First-principles data

Compound & Symmetry & System & expt. & Method & Remark & Highest-frequency Γ mode without LO–TO splitting [cm^-1] \\
\hline
CaTiPt₂In & I4̄m2, No. 119 & - & - & HSE06 & without LO-TO splitting & 230 \\
SnBi₄S₇ & P3̄m1, No. 164 & - & - & r2SCAN+rVV10 & without LO-TO splitting & 266 \\
Sr₂ScO₃Cl & P4/nmm, No. 129 & uniaxial [110] strain of +3%, laterally clamped & - & r2SCAN & without LO-TO splitting & 659 \\
ordered ZnS₀.₂₅Se₀.₅Te₀.₂₅ & P3m1, No. 156 & - & - & Stillinger-Weber (force field) & without LO-TO splitting & 424 \\
ordered Zn₀.₂₅Hg₀.₇₅Te & Amm2, No. 38 & - & - & PBEsol & without LO-TO splitting & 162 \\
WC-type MoC & - & +3% biaxial strain in (101̄0), no Poisson relaxation & - & PBEsol & without LO-TO splitting & 552 \\
monoclinic wolframite ScNbO₄ & - & +3% biaxial strain in (001), no Poisson relaxation & - & r2SCAN & without LO-TO splitting & 773 \\
SrPt₂B₂N & I4/mmm, No. 139 & at p = 5 GPa & - & HSE06 & without LO-TO splitting & 1309 \\
In₂Te₅ & I4/m, No. 87 & ε_biax = -1.5% in the (001) plane & - & PET-OMAD-S (machine-learned potential) & without LO-TO splitting & 189 \\
In4SSe & C2/m & - & - & r2SCAN & without LO-TO splitting & 170 \\
1T-TaS₂ & - & ε_biax = +1.2% in the (0001) plane & unstrained TaS2 (2H, P63/mmc): highest zone-centre phonon = 400 cm⁻¹ (Raman spectroscopy) & rVV10 & without LO-TO splitting & 355 \\
AgCu₂SbTe₄ & I4̄2m, No. 121 & +1.5% biaxial strain in (110), no Poisson relaxation & - & r2SCAN & without LO-TO splitting & 164 \\
K2MgGeSe4 & I-42m & - & - & PBEsol & without LO-TO splitting & 305 \\
MnIrCoPb & F4̄3m, No. 216 & at p = 12 GPa & - & HISS & without LO-TO splitting & 233 \\
MgBi₂O₆ & P4₂/mnm, No. 136 & ε_biax = +0.5% in the (001) plane & - & r2SCAN & without LO-TO splitting & 667 \\
chalcopyrite CdSnP2 & I-42d & +4.5% shear strain between [110] and [001] & - & HISS & without LO-TO splitting & 371 \\